- tetragonal AlLaGe (P4/nmm): PBEsol average DOS within approximately ±0.2 eV of the Fermi level 0.685 states/eV per atom
- B1 CaO: PBE0@PBE calculated band gap 6.36 eV [measured: band gap 7.0 eV]
- cubic SnAg3 (Pm-3m): RPBE (remark: doubtful) average DOS within approximately ±0.2 eV of the Fermi level 0.305 states/eV per atom
- Ga2AlPSb2 (I-4m2): PBE+D4 effective mass of electrons 0.18 m₀
- tetragonal NbTiHf2N4 (I-4m2): SevenNet-l3i5 (machine-learned potential) (remark: without LO-TO splitting) highest Γ-point phonon frequency 516 cm-1
- rhombohedral AlBP2 (R3m), under uniaxial strain of +0.8% in the [0001] direction: PET-MAD-S 1.6 (machine-learned potential) volume 16.0 Å³/atom
- wurtzite BeO (P6_3mc), P = 20 GPa: SCAN volume 6.3 Å³/atom [measured: BeO (P63mc) at ambient pressure: volume 6.90 Å³/atom (diffraction)]
- rhombohedral Sr2NH (R-3m): PBEsol a-axis lattice constant 3.766 Å, c 18.73 Å, volumetric mass density 4.121 g cm⁻³, mean nearest-neighbour distance 2.622 Å, min. N–1NN distance 2.562 Å, longest N bond length in the first coordination shell 2.562 Å